DFT results

When unstrained Mn3Ge (hexagonal, P63/mmc) is measured, the ordered moment is 2 μB (for Mn, neutron diffraction). At the LAK level, hexagonal Mn3Ge in P63/mmc (-0.75% uniaxial strain along [0001]) shows a N(E) within ~0.2 eV of E$_{F}$ of 0.651 states/eV per atom, an electron spin polarization in an energy window around E$_{F}$ of -37.38 % and a largest single-site spin moment (m$_{max}$) of 3.618 μB. According to HISS, Al2TaN3O in Immm (remark: without LO-TO splitting) has a highest Γ-point phonon frequency of 1091 1/cm. At the M06-SX level, Ba4SbTe2I in I4/mmm shows a calculated band gap E$_{g}$ of 1.25 eV. At the PBE+U level, LiEu$_{2}$Ga$_{7}$ in P$\bar{4}$m2 shows a unit-cell edge length a of 4.387 Å and a length of lattice vector c of 11.01 Å. According to rSCAN, La$_{4}$NbZrO$_{10}$ in Amm2 (remark: doubtful: it includes the strain energy of another functional's geometry) has an enthalpy of formation of -3.53 eV/atom. At the GGA-PBEsol level, In$_{4}$CdS$_{3}$ in P2/c shows a V/N of 22.9 Å3/atom. According to HSE06, Ta$_{2}$MoSe$_{4}$Te$_{2}$ in P$\bar{6}$m2 has a N(E) within ~0.2 eV of E$_{F}$ of 0.437 states/eV per atom. According to GGA-PBEsol, Hg3AsCl3 in Pm has an average electron effective mass of 0.08 m0. At the r²SCAN level, β-Sn in I4$_{1}$/amd (+2.25% shear strain between [110] and [001]) shows a N(E) within ~0.2 eV of E$_{F}$ of 0.444 states/eV per atom, an average electron speed at the Fermi level of 13.20 10⁵ m/s, a strain energy E$_{s}$ of 0.996 meV/atom and a σ$_{shear}$ of 0.547 GPa. At the optB88-vdW level, NaLaHf2O6 in R3 shows a calculated smallest direct gap of 4.013 eV. At the r²SCAN level, NiAg$_{5}$In$_{4}$ in C2/m shows a N(E) within ~0.2 eV of E$_{F}$ of 0.415 states/eV per atom. According to SevenNet-0 (machine-learned potential), Sr$_{2}$ScTaO$_{6}$ in P4/mmm has a K$_{0}$ of 149 GPa. As measured, Ba3SrTa2O9 (P63/m) at ambient pressure has a volume of 16.35 Å³/atom (diffraction). At the MACE-MPA-0 (machine-learned potential) level, 6H hexagonal perovskite Ba$_{3}$SrTa$_{2}$O$_{9}$ (at 9 GPa) shows a V/N of 15.7 Å3/atom. At the HISS level, C$_{6}$H$_{10}$S$_{2}$ in P2$_{1}$/c (+1.5% biaxial strain in the (001) plane, other dimensions held) shows a calculated smallest direct gap of 5.389 eV and a hole effective mass (harmonic mean over directions) of 1.607 m0. According to LDA, SrPdZnAs$_{2}$ in I$\bar{4}$m2 has a N(E) within ~0.2 eV of E$_{F}$ of 0.454 states/eV per atom. According to GGA-PBEsol, Cu$_{6}$NbVTe$_{8}$ in P$\bar{4}$m2 has a V/N of 24.8 Å3/atom. According to PBEsol+DMFT, Ta$_{2}$NbW$_{2}$V$_{4}$ in C2/m has a max. long-lived d moment (PM state) of 0.441 μB, a largest unscreened (instantaneous) d-shell local moment of 1.906 μB and a m*/m$_{band}$ of 1.257. At the rev-vdW-DF2 level, Mo$_{4}$SSe$_{3}$Te$_{4}$ in Cm (+3.6% shear strain between [010] and [100]) shows an average electron effective mass of 0.59 m0. According to DSH, MgAsP in C222 (+0.75% shear strain between [001] and [010]) has an E$_{onset}$ (α = 10 μm⁻¹) of 2.752 eV, a 589 nm reflectivity of 29.61 %, an optical constant n at 589 nm of 3.387, an absorption index k at 589 nm of 0.056, an optical constant n at 193 nm of 1.913 and an absorption index k at 193 nm of 2.416. According to SevenNet-0 (machine-learned potential), TaMoSi$_{2}$C$_{4}$ in P3m1 (remark: without LO-TO splitting) has a highest Γ-point phonon frequency of 752 1/cm. According to GGA-PBEsol, MgTe in P6$_{3}$/mmc (at 4 GPa) has an E$_{onset}$ (α = 10 μm⁻¹) of 3.191 eV, a 589 nm reflectivity of 24.99 %, an optical constant n at 589 nm of 2.999, an absorption index k at 589 nm of 0.035, an optical constant n at 193 nm of 1.329 and an absorption index k at 193 nm of 2.556. At the GGA-PBEsol level, Cu$_{4}$Zn$_{2}$SiGeS$_{8}$ in Amm2 shows an average electron effective mass of 0.18 m0. At the GFN1-xTB (tight binding) level, MoRu$_{12}$ in Im$\bar{3}$ (+1.5% biaxial strain in the (001) plane) shows a strain energy E$_{s}$ of 4.747 meV/atom and an average of the two in-plane principal stresses (tension taken as positive) of 3.061 GPa. According to OFR2, CrMoP2 in P-6m2 (P-6m2 order with 19% unlike pairs) (remark: doubtful: it includes the strain energy of another functional's geometry) has an enthalpy of formation of -0.54 eV/atom.